Computed values

Compound & Symmetry & System & Theory & Remark & CBM effective mass [mₑ] & observed \\
\hline
InAl3As4 & P-43m & - & r2SCAN & - & 4.72 & - \\
aluminum arsenide & - & - & PBEsol & - & 0.31 & electron mass 0.71 m_e (low temperature) \\
ordered Ge$_{0.5}$Si$_{0.5}$C & P$\bar{4}$m2, #115 & - & PBEsol & - & 0.30 & - \\
ordered Rb$_{0.75}$Na$_{0.25}$Br & Pm$\bar{3}$m, #221 & - & LDA & - & 0.36 & - \\
rock-salt barium telluride & Fm$\bar{3}$m, #225 & - & WC & - & 0.35 & - \\
galena (lead sulfide) & Fm$\bar{3}$m, #225 & - & PBE & - & 0.13 & electron mass 0.16 m_e (halite) \\
GaAl$_2$PAs$_2$ & I$\bar{4}$m2, #119 & - & PW91 & doubtful & 0.15 & - \\
B1 zinc oxide & - & at a pressure of 3 GPa & r2SCAN & - & 0.21 & ZnO (P63mc) at ambient pressure: electron mass 0.24 mₑ \\
stishovite (silica) & P4$_2$/mnm, #136 & -2.4% strain applied along the [110] axis & AM05 & - & 0.54 & SiO2 (amorphous): electron mass 0.5 m_e (film, tunnelling effective mass, thermally grown thin oxide, Fowler-Nordheim tunnelling) \\
rhombohedral potassium niobate & - & - & PBE & doubtful & 0.92 & - \\
Sc2GaN3 & P-3m1 & - & PBEsol & - & 0.38 & - \\
Na3As-type sodium antimonide & - & +2% biaxial strain parallel to (0001), zero out-of-plane strain & rSCAN & - & 0.10 & - \\